Calculated properties

Be (P63/mmc) by PET-OMAD-S (machine-learned potential) → shear modulus (Hill average) 133.7 GPa, Young's modulus (Hill average) 292.1 GPa, elastic constant C11 280.2 GPa, elastic constant C12 39.34 GPa, elastic constant C13 32.05 GPa, elastic constant C33 308.3 GPa [measured: shear modulus = 150 GPa (polycrystal), Young's modulus = 310 GPa (wire), C11 = 298.7 GPa (hexagonal, single crystal, 150 K), C12 = 26.7 GPa (hcp, single crystal, 298 K), C13 = 14 GPa (single crystal, 300 K), C33 = 336.4 GPa (hcp, single crystal)]
CsCl-type CsI by PBEsol → shear modulus (Hill average) 7.93 GPa, Young's modulus (Hill average) 19.72 GPa, elastic constant C11 24.95 GPa, elastic constant C12 6.76 GPa, elastic constant C44 7.23 GPa, highest zone-centre vibration of the computed cell 66.84 cm⁻¹ [measured: shear modulus = 7.1 GPa (cubic, polycrystal, 293 K), Young's modulus = 18 GPa (cubic, polycrystal, 293 K), C11 = 24.6 GPa (B2, single crystal, 298 K), C12 = 6.61 GPa (CsCl type, single crystal, 298 K), C44 = 6.29 GPa (CsCl type, single crystal, 298 K, adiabatic)]
B2 RuAl (Pm-3m) by PET-MAD-S 1.6 (machine-learned potential) → shear modulus (Hill average) 107.9 GPa, Young's modulus (Hill average) 274.4 GPa, elastic constant C11 316.9 GPa, elastic constant C12 141.8 GPa, elastic constant C44 124.0 GPa, Poisson's ratio (Hill average) 0.272 [measured: shear modulus = 106 GPa (polycrystal, experimental column of Table 8), Young's modulus = 271 GPa (polycrystal, experimental column of Table 8), Poisson's ratio = 0.28 (polycrystal, experimental column of Table 8)]
thallium chloride (TlCl) (No. 225), on the lattice of CsCl by PBEsol → shear modulus (Hill average) 2.00 GPa, Young's modulus (Hill average) 5.15 GPa, elastic constant C11 4.25 GPa, elastic constant C12 3.95 GPa, elastic constant C44 5.95 GPa [measured: unstrained TlCl (CsCl type, Pm-3m): shear modulus = 9.24 GPa (300 K, Hill average from single-crystal constants, ultrasonic pulse); unstrained TlCl (Pm-3m): Young's modulus = 24 GPa]
wurtzite CdTe by bond-order (force field) → shear modulus (Hill average) 15.79 GPa, Young's modulus (Hill average) 41.48 GPa, elastic constant C11 59.35 GPa, elastic constant C12 27.77 GPa, elastic constant C13 23.81 GPa, elastic constant C33 63.63 GPa [measured: CdTe (F-43m): shear modulus = 14.2 GPa; CdTe (zincblende, F-43m): Young's modulus = 37 GPa]
RbLuTe2 (R-3m) by PET-OMAD-S (machine-learned potential) → shear modulus (Hill average) 15.12 GPa, Young's modulus (Hill average) 38.52 GPa, elastic constant C11 46.05 GPa, elastic constant C12 16.25 GPa, elastic constant C13 20.10 GPa, elastic constant C33 52.19 GPa
Na2LiRh3O6 (C2/m) by PET-OMAD-S (machine-learned potential) → shear modulus (Hill average) 60.52 GPa, Young's modulus (Hill average) 156.0 GPa, highest zone-centre vibration of the computed cell 551.1 cm⁻¹, energy of mixing from NaRhO2 and LiRhO2 in the R-3m structure 16.19 meV/atom, Poisson's ratio (Hill average) 0.289, longitudinal speed of sound in a polycrystal 5.772 km/s
cubic BAs (F-43m) by PBEsol → shear modulus (Hill average) 127.8 GPa, Young's modulus (Hill average) 294.3 GPa, elastic constant C11 276.6 GPa, elastic constant C12 72.88 GPa, elastic constant C44 148.7 GPa [measured: shear modulus = 128 GPa (cubic), Young's modulus = 388 GPa (cubic, single crystal), C11 = 285 GPa (cubic, single crystal, 298 K), C12 = 79.5 GPa (zinc blende, single crystal, from C11 and literature bulk modulus), C44 = 149 GPa (cubic, single crystal, 298 K)]
2H-NbLiS2 by PET-OMAD-S (machine-learned potential) → shear modulus (Hill average) 53.25 GPa, Young's modulus (Hill average) 130.9 GPa, elastic constant C11 178.1 GPa, elastic constant C12 61.21 GPa, elastic constant C13 34.89 GPa, elastic constant C33 124.1 GPa
Cd4Se3S (No. 8) by PBEsol → shear modulus (Hill average) 15.18 GPa, Young's modulus (Hill average) 41.64 GPa, highest zone-centre vibration of the computed cell 259.7 cm⁻¹, energy of mixing from CdSe and CdS in the P63mc structure 4.883 meV/atom, Poisson's ratio (Hill average) 0.372, longitudinal speed of sound in a polycrystal 3.691 km/s
zinc selenide (ZnSe) (No. 36) by PET-OMAD-S (machine-learned potential) → shear modulus (Hill average) 29.01 GPa, Young's modulus (Hill average) 75.63 GPa, highest zone-centre vibration of the computed cell 215.7 cm⁻¹, Poisson's ratio (Hill average) 0.304, longitudinal speed of sound in a polycrystal 4.382 km/s, transverse speed of sound in a polycrystal 2.327 km/s [measured: ZnSe (F-43m): shear modulus = 29.1 GPa, Young's modulus = 70 GPa (CVD material), longitudinal speed of sound = 4.58 km/s, transverse speed of sound = 2.46 km/s; ZnSe (zinc blende, F-43m): Poisson's ratio = 0.28]
Mg8SiGe3 (Pm-3m) by PBEsol → shear modulus (Hill average) 42.83 GPa, Young's modulus (Hill average) 101.5 GPa, highest zone-centre vibration of the computed cell 325.0 cm⁻¹, energy of mixing from Mg2Si and Mg2Ge in the Fm-3m structure 0.117 meV/atom, Poisson's ratio (Hill average) 0.184, longitudinal speed of sound in a polycrystal 6.227 km/s
GaBAs2 (No. 115), -2.4% uniaxial strain along [110] by PBEsol → shear modulus (Hill average) 67.51 GPa, Young's modulus (Hill average) 165.5 GPa, energy relative to the unstrained cell 4.065 meV/atom, uniaxial stress, positive in tension -2.749 GPa, Poisson's ratio (Hill average) 0.226, longitudinal speed of sound in a polycrystal 5.934 km/s
Tc (Fm-3m) by SevenNet-l3i5 (machine-learned potential) → shear modulus (Hill average) 53.77 GPa, Young's modulus (Hill average) 152.1 GPa, elastic constant C11 350.9 GPa, elastic constant C12 266.1 GPa, elastic constant C44 63.02 GPa, Poisson's ratio (Hill average) 0.414 [measured: Tc (hcp, P63/mmc): shear modulus = 123 GPa (polycrystal, 298 K), Young's modulus = 322 GPa (polycrystal, 298 K), Poisson's ratio = 0.309 (polycrystal, 298 K)]
Ga4PAs3 (P-43m) by PET-OMAD-S (machine-learned potential) → shear modulus (Hill average) 38.83 GPa, Young's modulus (Hill average) 97.63 GPa, elastic constant C11 101.5 GPa, elastic constant C12 49.73 GPa, elastic constant C44 50.97 GPa, Poisson's ratio (Hill average) 0.257
SiGe3O8 (Immm) by PET-OMAD-S (machine-learned potential) → shear modulus (Hill average) 140.2 GPa, Young's modulus (Hill average) 351.1 GPa, highest zone-centre vibration of the computed cell 838.4 cm⁻¹, energy of mixing from GeO2 and SiO2 in the P42/mnm structure 16.76 meV/atom, Poisson's ratio (Hill average) 0.252, longitudinal speed of sound in a polycrystal 8.585 km/s
GeC7 (P-43m) by PET-OMAD-S (machine-learned potential) → shear modulus (Hill average) 300.3 GPa, Young's modulus (Hill average) 687.7 GPa, highest zone-centre vibration of the computed cell 1220 cm⁻¹, energy of mixing from Ge and C in the Fd-3m structure 667.6 meV/atom, Poisson's ratio (Hill average) 0.145, Vickers hardness (empirical estimate) 45.34 GPa
LaScInN3 (I4mm) by PBEsol → shear modulus (Hill average) 66.24 GPa, Young's modulus (Hill average) 171.3 GPa, elastic constant C11 280.1 GPa, elastic constant C12 54.75 GPa, elastic constant C13 98.80 GPa
AuCu3-type Pd3Mg by PET-OMAD-S (machine-learned potential) → shear modulus (Hill average) 43.56 GPa, Young's modulus (Hill average) 119.0 GPa, elastic constant C11 170.5 GPa, elastic constant C12 136.0 GPa, elastic constant C44 79.48 GPa, Poisson's ratio (Hill average) 0.366
Al2AsSb (No. 115) by PET-OMat-S (machine-learned potential) → shear modulus (Hill average) 32.92 GPa, Young's modulus (Hill average) 82.94 GPa, elastic constant C11 107.8 GPa, elastic constant C12 22.32 GPa, elastic constant C13 42.36 GPa, elastic constant C33 88.02 GPa
vacancy-ordered double perovskite PtCs2I6 by r2SCAN → shear modulus (Hill average) 5.79 GPa, Young's modulus (Hill average) 14.64 GPa, elastic constant C11 15.54 GPa, elastic constant C12 7.74 GPa, elastic constant C44 7.55 GPa
Ta-Ti-Mo compound TaTiMo2 (No. 10) by MACE-MPA-0 (machine-learned potential) → shear modulus (Hill average) 68.03 GPa, Young's modulus (Hill average) 184.4 GPa, Poisson's ratio (Hill average) 0.355, longitudinal speed of sound in a polycrystal 5.335 km/s, transverse speed of sound in a polycrystal 2.527 km/s, elastic Debye temperature 333.2 K
NaCl-type CaSe by PET-OMAD-S (machine-learned potential) → shear modulus (Hill average) 32.33 GPa, Young's modulus (Hill average) 79.14 GPa, elastic constant C11 111.3 GPa, elastic constant C12 16.00 GPa, elastic constant C44 24.83 GPa, Poisson's ratio (Hill average) 0.224
HfZr2TiN4 (P4/mmm) by PET-OMat-S (machine-learned potential) → shear modulus (Hill average) 133.6 GPa, Young's modulus (Hill average) 339.1 GPa, elastic constant C11 497.8 GPa, elastic constant C12 119.9 GPa, elastic constant C13 118.0 GPa, elastic constant C33 497.4 GPa